| compound | space group | case | method | remark | calculated lowest direct band-gap energy E_dir [eV] | experiment |
|---|---|---|---|---|---|---|
| (110) tetragonal sodium carbide surface | I4₁/acd, no. 142 | 9.6 Å thick film | DFT (PBE) | - | 3.369 | - |
| (11-20) ferroelectric lithium niobate surface | R3c, no. 161 | 5.2 Å thick film | DFT (PBE) | - | 3.556 | bulk LiNbO3 (R3c): smallest direct gap = 4.3 eV (single crystal, 298 K, direct transition) |
| hexagonal zinc telluride | P6₃mc, no. 186 | - | HSE06@PBE | - | 2.273 | ZnTe (P63mc): band gap = 2.3 eV (nanostructure, micro-photoluminescence of single nanowires at room temperature) |
| monoclinic BiSbSeTe₂ | C2/m, no. 12 | free-standing 2D crystal, 1 layer thick | HSE06@PBE | - | 1.455 | - |
| orthorhombic ordered W₀.₅Mo₀.₅Se₂ | Pmmn, no. 59 | free-standing 2D crystal, number of layers: 2 | HSE06 hybrid DFT | - | 1.842 | bulk W0.5Mo0.5Se2 (alloy, P63/mmc): smallest direct gap = 1.56 eV (optical absorption at room temperature) |
| (11-20) trigonal Ge₅Si₂C surface | P3m1, no. 156 | 3.8 Å thick film | DFT (PBE) | - | 0.662 | - |
| rhombohedral InScO₃ | R3c, no. 161 | - | HSE06 hybrid DFT | - | 4.185 | - |
| rhombohedral ordered AlP₀.₆As₀.₄ | R3m, no. 160 | - | DFT (PBE) | - | 2.303 | - |
| (11-20) rhombohedral ordered Ga₀.₄In₀.₆As surface | R3m, no. 160 | 8.4 Å thick film | HSE06+D4 | - | 1.620 | - |
| MgZn3O4 | Cm | (010) surface, 4.9 Å film | HSE06@PBE | - | 3.635 | MgZn3O4 (alloy, P63mc): band gap = 3.83 eV (film, optical absorption) |
| (11-20) rhombohedral CdPbSSe surface | R3m, no. 160 | 6.1 Å thick film | HSE06@PBE | - | 2.829 | - |
| monoclinic Sn₃SSe₅ | Cm, no. 8 | - | r2SCAN+rVV10 | - | 1.058 | Sn3SSe5 (alloy, P-3m1): optical gap = 1.41 eV (300 K, piezoreflectance) |
| tetragonal bismuth oxysulfide | I4/mmm, no. 139 | - | PBE+D3 | - | 1.478 | - |
| ferroelectric lithium tantalate | R3c, no. 161 | - | HSE06 hybrid DFT | - | 5.339 | smallest direct gap = 4.9 eV (298 K) |
| orthorhombic gold(III) oxide | Fdd2, no. 43 | - | HSE06@PBE | - | 2.804 | - |
| monoclinic ZrSnS₂Se₂ | Pm, no. 6 | free-standing 2D crystal, 1 layer thick | HSE06 hybrid DFT | - | 1.188 | - |
| wurtzite aluminum phosphide | - | - | HSE06@PBE | - | 3.227 | AlP (zincblende, F-43m): smallest direct gap = 3.63 eV (4 K, optical) |
| CdHgS2 | R3m | (11-20) surface, 6.3 Å film | PBE0@PBE | - | 2.813 | - |
| thallium iodide | - | (110)-oriented film, thickness ~15 Å, Rb replacing the outermost Tl atoms | DFT-LDA | - | 2.192 | - |
| wurtzite CdSe | P63mc | (11-20) surface, 6.4 Å film | HSE06@PBE | - | 2.567 | bulk CdSe (hexagonal, P63mc): band gap = 1.74 eV |
| α-Ga2O3 | R-3c | - | PBE0@PBE | - | 4.857 | smallest direct gap = 5.3 eV (α (corundum)) |
| (10-10) trigonal rubidium hexafluorostannate surface | P-3m1, no. 164 | 10.7 Å thick film | HSE06 hybrid DFT | - | 7.604 | - |
| (110) orthorhombic ZrSnS₄ surface | Imma, no. 74 | 10.3 Å thick film | HSE06@PBE | - | 2.006 | - |
| MoSeTe | R3m | sheet, 3 layers | r2SCAN meta-GGA | doubtful: the gap is so narrow that the bands may be crossed or inverted | 0.091 | - |
| TiSiC2 | P3m1 | - | r2SCAN meta-GGA | - | 1.675 | - |
| monoclinic ZrSeS₂ | Pm, no. 6 | free-standing 2D crystal, number of layers: 2 | HSE06@PBE | - | 1.689 | - |
| (11-20) trigonal CaAlAs surface | P3m1, no. 156 | 5.9 Å thick film | DFT-LDA | - | 0.327 | - |
| (11-20) trigonal B₂PSb surface | P3m1, no. 156 | 8.7 Å thick film | HSE03 | - | 1.173 | - |
| 3R-molybdenum diselenide | - | - | HSE06 hybrid DFT | doubtful: the step to a band edge, which was taken from another method's bands, may not hold here | 2.103 | MoSe2 (P63/mmc): smallest direct gap = 1.42 eV (bulk) |
| (0001) beta-germanium nitride surface | - | 6.2 Å thick film | HSE06+D3(BJ) | - | 2.162 | - |
| CdI2-type hafnium diselenide | - | - | WC | - | 1.296 | smallest direct gap = 2.02 eV (1T, reflectivity) |
| Li2AgAlN2 | Pmn21 | - | HSE06@PBE | - | 1.485 | - |